According to r2SCAN, Sr4SSe3 [P4/mmm, tetragonal] has an a-axis lattice constant of 4.402 Å, a c of 12.44 Å, a calculated density of 4.266 g/cc and a mean distance to the closest neighbouring atom of 3.080 Å.

According to r2SCAN, CaMgSe2 [R3m] has an a-axis lattice constant of 3.968 Å, a c of 20.58 Å, a calculated density of 3.946 g/cc and a mean distance to the closest neighbouring atom of 2.807 Å.

At the rVV10 level, ZrTiSe4 [P2/m] shows an a-axis lattice constant of 6.101 Å, a unit cell dimension b of 3.707 Å, a c of 6.425 Å, a calculated density of 5.199 g/cc, a mean distance to the closest neighbouring atom of 2.627 Å and a ∠(a, c) of the conventional cell of 90.08 deg.

According to r2SCAN, CaKRbH4 [I4mm, tetragonal] has an a-axis lattice constant of 4.441 Å, a c of 14.48 Å, a calculated density of 1.962 g/cc, a mean distance to the closest neighbouring atom of 2.409 Å, a minimum first-shell distance around Rb of 2.798 Å and a longest Rb–X distance (X = first-shell neighbor) of 3.144 Å.

At the r2SCAN level, WBa2O5 [Pnma, orthorhombic] shows an a-axis lattice constant of 7.422 Å, a unit cell dimension b of 5.736 Å, a c of 11.53 Å, a calculated density of 7.285 g/cc, a mean distance to the closest neighbouring atom of 2.095 Å and a minimum first-shell distance around O of 1.834 Å. Experiment gives it a = 7.383, b = 5.714, c = 11.47 Å (single crystal, single-crystal X-ray diffraction, on the paper's own axes).

At the r2SCAN level, Mg2SrPAs [Cm, monoclinic] shows an a-axis lattice constant of 7.543 Å, a unit cell dimension b of 4.356 Å, a c of 7.338 Å, a calculated density of 3.335 g/cc, a mean distance to the closest neighbouring atom of 2.738 Å and a Sr–neighbour distance averaged over the 6 closest atoms of 3.175 Å.

At the r2SCAN level, molybdenum monophosphide [P-6m2, hexagonal] shows an a-axis lattice constant of 3.236 Å, a c of 3.179 Å, a calculated density of 7.309 g/cc, a mean distance to the closest neighbouring atom of 2.453 Å, a minimum first-shell distance around Mo of 2.453 Å and a longest Mo–X distance (X = first-shell neighbor) of 2.453 Å. In the lab, MoP (P-6m2) shows a = 3.223, c = 3.191 Å (WC type) and a density of 7.271 g/cm³ (X-ray).

According to r2SCAN, Zn3LaMg2 [P6/mmm, hexagonal] has an a-axis lattice constant of 5.637 Å, a c of 4.435 Å, a calculated density of 5.220 g/cc and a mean distance to the closest neighbouring atom of 2.835 Å.

According to r2SCAN, ScInN2 [Pmmn] has an a-axis lattice constant of 3.260 Å, a unit cell dimension b of 4.596 Å, a c of 6.448 Å, a calculated density of 6.455 g/cc, a mean distance to the closest neighbouring atom of 2.258 Å and a minimum first-shell distance around Sc of 2.226 Å.

At the r2SCAN level, AgMgCl3 [P-31m, trigonal] (+2.4% biaxial strain in the (11-20) plane) shows an a-axis lattice constant of 6.716 Å, a c of 6.250 Å, a calculated density of 3.311 g/cc, a mean distance to the closest neighbouring atom of 2.502 Å, a minimum first-shell distance around Cl of 2.496 Å and a longest Cl–X distance (X = first-shell neighbor) of 2.543 Å.

At the r2SCAN+rVV10 level, h-BN [P63/mmc] shows an a-axis lattice constant of 2.502 Å, a c of 6.459 Å, a calculated density of 2.353 g/cc, a mean distance to the closest neighbouring atom of 1.445 Å, a minimum first-shell distance around N of 1.445 Å and a longest N–X distance (X = first-shell neighbor) of 1.445 Å. Experimentally, BN (P63/mmc) has a = 2.504, c = 6.674 Å (hexagonal, graphite-like) and a density of 2.25 g/cm³ (layered, graphite-like).

At the r2SCAN level, wolfram (-0.5% uniaxial strain along [111]) shows an a-axis lattice constant of 3.167 Å, a calculated density of 19.23 g/cc, a mean distance to the closest neighbouring atom of 2.730 Å, a minimum first-shell distance around W of 2.730 Å, a longest W–X distance (X = first-shell neighbor) of 2.747 Å and an average Poisson strain of 0.173 %. When unstrained W (Im-3m) is measured, a = 3.16 Å (powder, Debye-Scherrer X-ray diffraction) and the density is 19.3 g/cm³ (bulk).

According to HSE06, Zr2CaTeO8 [Cmmm, orthorhombic] has an a-axis lattice constant of 6.743 Å, a unit cell dimension b of 6.876 Å, a c of 6.586 Å, a calculated density of 5.200 g/cc and a mean distance to the closest neighbouring atom of 1.980 Å.

According to r2SCAN+D3(BJ), Pt4HfSe9Te [P3m1, trigonal] has an a-axis lattice constant of 3.745 Å, a c of 27.55 Å, a calculated density of 8.915 g/cc, a mean distance to the closest neighbouring atom of 2.556 Å, a minimum first-shell distance around Te of 2.863 Å and a longest Te–X distance (X = first-shell neighbor) of 2.863 Å.

At the r2SCAN+D3(BJ) level, BiSbSTeSe [Cm, monoclinic] (-1% biaxial strain in the (100) plane) shows an a-axis lattice constant of 20.23 Å, a unit cell dimension b of 4.075 Å, a c of 7.099 Å, a calculated density of 6.490 g/cc, a mean distance to the closest neighbouring atom of 2.801 Å and a minimum first-shell distance around Se of 2.686 Å.

According to r2SCAN, PbSn3Co2 [Fmm2, orthorhombic] has an a-axis lattice constant of 5.495 Å, a unit cell dimension b of 9.088 Å, a c of 8.972 Å, a calculated density of 10.10 g/cc, a mean distance to the closest neighbouring atom of 2.723 Å and a minimum first-shell distance around Pb of 2.783 Å.